DFT results

crystal; space group; system; functional; remark; K_0 [GPa]; experiment
tetragonal Co₂TiHfGe₄; #99; -; r²SCAN; -; 140; -
CuInTe2; R3m; -; r²SCAN; -; 47; CuInTe2 (chalcopyrite, I-42d): bulk modulus 45.4 GPa
tetragonal In₅AgLa; #123; -; r²SCAN; -; 56; -
orthorhombic PdFeB₂; #74; -; MACE-MPA-0 (machine-learned potential); -; 199; -
monoclinic Ag₂Mn₃Ru; #6; -; PET-OMat-S (machine-learned potential); doubtful; 102; -
hexagonal AlNi₂Mg; #194; -; GGA-PBEsol; -; 106; -
hexagonal SnCoNb; #189; -; PET-OMat-S (machine-learned potential); -; 160; -
rhombohedral Sc₈AsP₃S₄; #166; -; PET-OMAD-S (machine-learned potential); -; 99; -
hexagonal InTa₄MgC₂; #187; -; PET-OMat-S (machine-learned potential); -; 140; -
monoclinic Hg₂MgSe₃; #9; -; GGA-PBEsol; -; 50; -
trigonal Zn₄CdMgTe₆; #156; -; PET-OMat-S+D3(BJ) (machine-learned potential); -; 43; -
monoclinic Tl₅Ir₂; #15; -; r²SCAN; -; 61; -
tetragonal GaCr₄; #87; -; GGA-PBEsol; -; 244; -
orthorhombic AuIrZr₂; #26; -; PET-OMat-S (machine-learned potential); -; 144; -
tetragonal GaFe₅Si₂; #139; -; GGA-PBEsol; -; 252; -
tetragonal NiRu₂Ti; #123; -; MACE-MPA-0 (machine-learned potential); -; 199; -
orthorhombic ZnCu₂Au₆; #69; -; GGA-PBEsol; -; 166; -
hexagonal AlInIr₂Zr₂; #187; -; PET-OMAD-S (machine-learned potential); -; 161; -
rhombohedral InKBr₃; #146; -; GGA-PBEsol; -; 17; -
rhombohedral ZnMo₂C; #160; -; PET-OMAD-S (machine-learned potential); -; 172; -
KHCl2; I4/mcm; -; LDA; -; 24; -
orthorhombic IrRh₄Mo₃; #35; -; PET-OMat-S (machine-learned potential); -; 257; -
orthorhombic Al₃N₂P; #36; -; PET-OMAD-S (machine-learned potential); -; 148; -
rhombohedral Sn₅Pt₂; #166; -; PET-OMAD-S (machine-learned potential); -; 82; -
Cd2Si2PAs3; Cm; P1 order with 50% unlike pairs; PET-OMat-S (machine-learned potential); -; 56; -
tetragonal PbCa₃Se₄; #123; -; vdW-DF-cx; -; 52; -
TaB; Fm-3m; on the lattice of TaC; HSE06; -; 372; unstrained TaB (Cmcm): bulk modulus 302 GPa (compression measurement)
monoclinic Pb₃TeSeI₂; #8; -; SevenNet-0 (machine-learned potential); -; 10; -
orthorhombic PbV₃C; #63; -; PET-OMAD-S (machine-learned potential); -; 144; -
tetragonal Ni₂FeTi; #139; at the lattice parameters of TiFePt₂; r²SCAN; doubtful; 64; -
rhombohedral Hg₂Cd₅Se₇; #160; -; SevenNet-l3i5 (machine-learned potential); -; 44; -
hexagonal SiSn; #186; -; GGA-PBEsol; -; 62; -